First-principles data

At the PBEsol level, Mg<sub>3</sub>Cd<sub>3</sub>S<sub>4</sub>Se<sub>2</sub> in P3m1 (-1.5% isotropic strain within the (0001) plane) shows a volume of 24.4 Å³ per atom.
At the r2SCAN+rVV10 level, Ag<sub>6</sub>Cu<sub>2</sub>Zn in Fmmm shows a density of states within about 0.2 eV of the Fermi level of 0.271 states/eV per atom.
According to r²SCAN, Mn<sub>2</sub>Ni<sub>4</sub>SiGe in P4/mmm has a density of states within about 0.2 eV of the Fermi level of 0.567 states/eV per atom, a spin polarisation near the Fermi level of -32.45 % and a largest spin moment on one atom of 3.769 μB.
At the HLE16 level, Bi<sub>2</sub>Se<sub>3</sub> in Pccn shows a computed smallest direct gap of 1.614 eV. Experimentally, Bi2Se3 (tetradymite, R-3m) has a band gap of 0.27 eV (298 K).
At the PBEsol+DMFT level, Mn5Pt in Cmmm (+3.38% shear strain between [001] and [100]) shows a computed band gap of 0.00 eV.
At the HSE06 level, Co4Pt5Cu in P4/mmm (+3% biaxial strain in the (001) plane) shows a density of states within about 0.2 eV of the Fermi level of 0.369 states/eV per atom, a spin polarisation near the Fermi level of -39.39 % and a largest spin moment on one atom of 2.402 μB.
According to mBEEF, Pb4Po3Te in Pm-3m has a computed band gap of 0.28 eV.
According to r²SCAN, B<sub>2</sub>O<sub>3</sub>-I (uniaxial strain ∥ [0001]: +1.5%) has a mean transverse strain of -0.070 %.
At the r²SCAN level, Nb<sub>6</sub>MoPd in Cmmm shows a density of 9.126 g/cm³ and a mean distance to the nearest neighbour of 2.803 Å.
At the HSE06+D3 level, Ga<sub>2</sub>TeS in P-3m1 (P-3m1 ordered phase, 0% dissimilar pairs) shows a computed band gap of 1.52 eV.
According to PBEsol, Ag2ReF6 in P-3m1 has a volume of 13.0 Å³ per atom.
According to HSE06, C10H8I2N2Pt in C2/c has a computed smallest direct gap of 2.505 eV.
According to r²SCAN, LaCdPO in R-3m has an elastic constant C33 of 144.2 GPa, an elastic constant C44 of 46.03 GPa, a Poisson's ratio (Hill average) of 0.272, a longitudinal speed of sound in a polycrystal of 4.927 km/s, a transverse speed of sound in a polycrystal of 2.759 km/s and an elastic Debye temperature of 334.5 K.
At the HSE06 level, TaNb<sub>2</sub>Cr<sub>2</sub>N<sub>5</sub> in Imm2 shows a net moment of 0.48 μB per atom.
At the GFN1-xTB (tight binding) level, 1T-PtS<sub>2</sub> (+1% isotropic strain within the (10-10) plane) shows a volume of 17.5 Å³ per atom. As measured, unstrained PtS2 (P-3m1) has a volume of 18.26 Å³/atom (diffraction).
At the HSE06 level, MgPd<sub>2</sub>Zn in Fm-3m (remark: doubtful: the k-mesh, or the interpolation on it, may be too coarse) shows a density of states within about 0.4 eV of the Fermi level of 0.285 states/eV per atom.
At the r2SCAN-L level, InGaAlN3 in I4mm shows a mean electron mass of 0.51 electron masses.
According to WC, Ta<sub>5</sub>W<sub>4</sub>Mo in P4/mmm has a density of states within about 0.2 eV of the Fermi level of 0.703 states/eV per atom.
According to HSE06, trirutile-type MgTa<sub>2</sub>O<sub>6</sub> (uniaxial strain ∥ [110]: +1.5%) has a computed band gap of 4.42 eV. In the lab, unstrained MgTa2O6 (P42/mnm) shows a band gap of 4.28 eV (absorption edge in optical transmission).
At the rVV10 level, MoSe<sub>2</sub> in C2/m shows an energy of formation of -0.50 eV per atom. Experimentally, MoSe2 (P63/mmc) has a formation enthalpy of -0.8098 eV/atom (298 K, fluorine combustion calorimetry).
At the HSE03 level, RuFeCoGa in P4<sub>2</sub>/mmc shows a computed band gap of 0.00 eV.
According to r²SCAN, Fe<sub>3</sub>Pt<sub>2</sub>Pd<sub>3</sub> in P-4m2 (+1.5% isotropic strain within the (001) plane) has a net moment of 1.40 μB per atom.
At the PBEsol level, Cu<sub>3</sub>SbTe<sub>4</sub> in Pmm2 (Amm2-ordered) shows a density of states within about 0.4 eV of the Fermi level of 0.475 states/eV per atom and an energy relative to the I-42m order of 38.52 meV/atom.
According to HSE06, YAlO<sub>2</sub>S in P4mm (-1.2% isotropic strain within the (001) plane) has a volume of 14.3 Å³ per atom.
According to PBEsol, Pt<sub>2</sub>NiAl<sub>3</sub> in P-4m2 has a density of states within about 0.4 eV of the Fermi level of 0.511 states/eV per atom.
At the HSE06 level, In<sub>2</sub>Ga<sub>3</sub>P<sub>4</sub>Sb in R3m shows a computed band gap of 0.34 eV.
At the MACE-MPA-0 (machine-learned potential) level, Ga<sub>4</sub>PAsSb<sub>2</sub> in Amm2 (at a pressure of 1 GPa) shows a shear modulus (Hill average) of 29.82 GPa, a Young's modulus (Hill average) of 76.68 GPa, a Poisson's ratio (Hill average) of 0.286, a longitudinal speed of sound in a polycrystal of 4.398 km/s, a transverse speed of sound in a polycrystal of 2.409 km/s and an elastic Debye temperature of 272.1 K.
At the PBEsol+SOC level, Pd<sub>2</sub>Ga in I4/mcm (remark: doubtful: it includes the strain energy of another functional's geometry) shows an energy of formation of -0.50 eV per atom. In experiments on Pd2Ga (Pnma), the formation enthalpy is -193 kJ/mol (give or take 0.021, by high-temperature direct synthesis calorimetry).
At the r2SCAN50 level, CsPH in C2/m (at the lattice parameters of CsAsH) shows a computed smallest direct gap of 3.663 eV.
According to rev-vdW-DF2, hexagonal Ge<sub>2</sub>Sb<sub>2</sub>Te<sub>5</sub> (strained +4.5% in shear between [1-100] and [0001]) has an energy relative to the unstrained cell of 4.976 meV/atom and a shear stress of 0.925 GPa.
According to r2SCAN+rVV10, HfSTe in R-3m (at a pressure of 2 GPa) has a change in volume of -5.506 %.
According to LDA, RbLi₂BrCl₂ in Immm (-0.8% uniaxial strain along [010]) has a volume of 22.3 Å³ per atom.